Computed values

| compound | space group | functional | volume per atom [Å³/atom] | lab value |
|---|---|---|---|---|
| ilmenite-type MnGeO₃ | R3̄ | PBEsol | 10.4 | MnGeO3 (Pbca): volume = 12.07 Å³/atom (diffraction) |
| GaTlSeTe | P3m1 | PBE+D3(BJ) | 30.1 | - |